Compound  Symmetry  System  Functional  Remark  Result  lab value
bcc tantalum  -  (110) slab, d_slab = 13.9 Å  DFT-PBEsol  -  calculated band gap 0.00 eV  bulk Ta (Im-3m): band gap 0 eV (a metal, no gap)
tetragonal platinum(II) sulfide  -  -  DFT (LDA)  -  volume 17.9 Å³/atom  volume 18.36 Å³/atom (diffraction)
GeRu2Si  No. 4  -  DFT-PBE  -  volume 14.0 Å³/atom  -
PtCu2Al2  C2/m  -  EAM (force field)  -  shear modulus (Hill average) 38.38 GPa; Young's modulus (Hill average) 104.3 GPa; Poisson's ratio (Hill average) 0.358; longitudinal speed of sound in a polycrystal 4.381 km/s; transverse speed of sound in a polycrystal 2.060 km/s; elastic Debye temperature 287.7 K  -
zinc-blende gallium antimonide  No. 216  (110) slab, d_slab = 4.3 Å  DFT-HSE06  -  electron affinity 3.67 eV  electron affinity 4.06 eV (single crystal, (110) face, photoelectric threshold minus gap)
Ge4STe3  No. 221  -  DFT-PBEsol  -  bulk modulus 60 GPa  -
AlAs4GaIn2  No. 8  (010) slab, d_slab = 10.5 Å  LAK  doubtful: it includes the strain energy of another functional's geometry  surface energy 0.65 J/m2  -
Ti3Cr2N5  R-3m  -  vdW-DF2  not the ground state  density of states within about 0.4 eV of the Fermi level 0.410 states/eV per atom; spin polarisation near the Fermi level 4.86 %; largest spin moment on one atom 2.446 μB  -